DFT results

Crystal	Symmetry	System	Method	Remark	Volume [Å^3/atom]	lab value
Na3AsS4	I-43m	-	r2SCAN	-	21.7	-
orthorhombic hafnium oxide	No. 29	(001) biaxial strain, ε = -1%	PBEsol	-	10.9	unstrained HfO2 (P21/c): volume = 11.53 Å³/atom (diffraction)
tetragonal Ni2Si2V	No. 139	-	r2SCAN	-	12.3	-
tetragonal Na2S4SnZn	No. 121	-	PET-OMat-S (machine-learned potential)	-	25.6	-
orthorhombic BPd2	No. 58	+2% [001] uniaxial strain	HSE06	-	12.6	unstrained BPd2 (Pnnm): volume = 12.47 Å³/atom (diffraction)
FeTl3	P42/mnm	-	r2SCAN	-	25.0	-
Sn4SiGe5	Imm2	-1% biaxial strain in the (010) plane	PBEsol	-	26.7	-
trigonal In3Rh2	No. 164	-	LDA	-	18.4	-
monoclinic SeTeZn2	No. 8	(001) biaxial strain, ε = +0.8%	r2SCAN	-	30.1	-
Pb2Sn2Se2STe	Cm	-	PBEsol	-	27.8	-
orthorhombic Ca2MgPd2	No. 71	-	LDA	-	21.1	-
monoclinic Co2CuNi2	No. 12	-	HSEsol	doubtful: the cell isn't fully relaxed	11.1	-